Simulation summary

Formula	Space group	experiment	Functional	V/N [Å³/atom]
BaCdMgTe3	Cmcm	-	DFT (r2SCAN)	33.0
alpha-SnTe	-	SnTe (Fm-3m): volume 31.55 Å³/atom (diffraction)	DFT (PBEsol)	31.1